First-principles data

zinc-blende ZnSe, (1 1 0) slab, 18.3 Å film by Stillinger-Weber (force field) => surface energy 0.95 J/m2; vs observed: surface energy 0.6 J/m² ((110) face, fracture energy, fracture experiments)
AlBi2O6Ti (I4mm, #107) by DFT (PBE) (remark: doubtful: it includes the strain energy of another functional's geometry) => energy of mixing from BiAlO3 and BiTiO3 in the P4mm structure 7.984 meV/atom
magnesium molybdate (MgMoO4) (Cmcm, #63) by DFT (PBEsol) => volume 13.1 Å³/atom; vs observed: MgMoO4 (C2/m): volume 13.23 Å³/atom (293 K, diffraction)
Ni2RuSi6 (Immm, #71), (0 0 1) slab, 11.6 Å film by DFT (r2SCAN) (remark: doubtful: it includes the strain energy of another functional's geometry) => surface energy 1.80 J/m2